Calculated properties

Formula	Symmetry	Case	Method	Cell volume per atom [Å³/atom]	observed
ordered PbS₀.₂Te₀.₈	I4/mmm	at p = 1 GPa	PBE	33.1	-
ordered SnMoS₃.₅Se₀.₅	P3m1	-	LDA	19.3	-
ordered Si₀.₅Ge₀.₅	Imm2	+2% isotropic strain within the (001) plane	GFN1-xTB (tight binding)	23.7	-
Ta₂Se₅	Cmmm	-	MACE-MPA-0 (machine-learned potential)	28.2	-
NaMnAs	P4/nmm	-	PBE	19.9	volume 20.87 Å³/atom (diffraction)
La₂CoIn₅Ga₅	I4̄m2	+1% isotropic strain within the (100) plane	PBE	24.1	-
Ti₂MoN₃	Immm	-	AM05	9.5	-
BaTi2SnO6	P4/mmm	-	PBEsol	12.2	-
Bi₂Te₂Se	R3̄m	-1.5% isotropic strain within the (0001) plane	GFN1-xTB (tight binding)	28.2	-
vacancy-ordered double perovskite Cs2PbCl6	Fm-3m	at 1.5 GPa	LDA	26.7	Cs2PbCl6 (Fm-3m) at ambient pressure: volume 31.39 Å³/atom (diffraction)
cubic GeSe	-	-	LDA	21.0	GeSe (Pnma): volume 22.91 Å³/atom (diffraction)
tetragonal BaO₂	-	-2% isotropic strain within the (110) plane	PBE	16.5	unstrained BaO2 (I4/mmm): volume 16.33 Å³/atom (diffraction)